DFT results

At the r²SCAN level, elpasolite Rb2NaInF6 shows a volume per atom of 16.2 Å3/atom.
According to HSE06+D3, ZnSnSb2 (space group I-42d) has a volume per atom of 30.1 Å3/atom.
At the r²SCAN level, SnGeI4 (space group P2/m) shows a volume per atom of 40.5 Å3/atom.
At the r²SCAN level, Sr3SiO5 (space group P4/ncc) shows a volume per atom of 14.5 Å3/atom. In the lab, it shows a volume of 14.32 Å³/atom (diffraction).
According to r²SCAN, Mg16Ti15WO48 (space group P1) (without spin polarization) has a volume per atom of 10.2 Å3/atom.
According to r²SCAN, Ta16CuGe4C8Se8 (space group R3m) has a volume per atom of 16.1 Å3/atom.
According to GGA-PBEsol, Mn3ZnB4 (space group Pmmm) has a volume per atom of 8.3 Å3/atom.
At the r²SCAN level, Hf2Ni2Pd3Pt (space group Cm) shows a volume per atom of 14.8 Å3/atom.
At the r²SCAN+rVV10 level, Cu2InGaS4 (space group I-4) shows a volume per atom of 19.6 Å3/atom.
At the r²SCAN+rVV10 level, GaSnBi (space group I4mm) shows a volume per atom of 25.3 Å3/atom.
According to r²SCAN, NaLa7Bi7IO32 (space group P2) has a volume per atom of 14.7 Å3/atom.
According to HSE, Ca11Pb2Ge17O48 (space group P1) has a volume per atom of 11.9 Å3/atom.
At the r²SCAN level, CuIr7O17 (space group P-1) shows a volume per atom of 10.5 Å3/atom.
According to r²SCAN+U, CrRhO3 (space group R-3) has a volume per atom of 10.2 Å3/atom.
At the r²SCAN level, In2P3N7 (space group C2) shows a volume per atom of 12.5 Å3/atom.
According to r²SCAN, FeSi5(P2O7)6 (space group P-1) has a volume per atom of 11.6 Å3/atom.